Simulation summary

Q: What does DFT (r2SCAN) give for WC-type niobium nitride (P-6m2, hexagonal)?
A: The shear modulus of elasticity is 226 GPa and the tensile modulus is 553 GPa.
In the lab, NbN (hexagonal epsilon, P63/mmc) shows a shear modulus of 201 GPa (ceramic, 300 K, ultrasonic measurements). In the lab, NbN (hexagonal) shows a Young's modulus of 480 GPa.

Task: estimate the DFT (r2SCAN) result for BC<sub>2</sub>N (R3m, rhombohedral).
Answer: shear modulus of elasticity 462 GPa and tensile modulus 1006 GPa
In the lab, BC2N (cubic (c-BC2N)) shows a shear modulus of 238 GPa (polycrystal, nanostructure, nanocrystalline, Brillouin scattering).

Q: What does DFT (r2SCAN) give for Ti<sub>3</sub>P (Pm-3n, cubic)?
A: The shear modulus of elasticity is 60 GPa and the tensile modulus is 159 GPa.

Q: What does r2SCAN+rVV10 give for NaCl-type mercury polonide?
A: The shear modulus of elasticity is 17 GPa and the tensile modulus is 46 GPa.